Within DFT-r2SCAN, GaNi3Ca2 (C2/m) is found to have a V/N of 16.1 Å^3/atom. Zn4KP3 (R-3m) was studied in LAK, where its V/N equals 20.6 Å^3/atom. When it is measured, the volume is 20.19 Å³/atom (200 K, diffraction). TaMnBr6 (P-31m) was studied in r2SCAN+U, where its V/N equals 32.1 Å^3/atom. BaK2Br4 (I-42d) was studied in HSEsol, where its V/N equals 32.9 Å^3/atom. V7O15 (P-1) was studied in r2SCAN+U, where its V/N equals 14.3 Å^3/atom. Within DFT-PBE, BiBr3 (C2/m) is found to have a V/N of 43.7 Å^3/atom. As measured, BiBr3 (P21/c) has a volume of 33.01 Å³/atom (diffraction). Within DFT-r2SCAN, B3PO3 (R3) is found to have a V/N of 13.6 Å^3/atom. IrBaSi3 (I4mm) was studied in DFT-r2SCAN, where its V/N equals 19.4 Å^3/atom.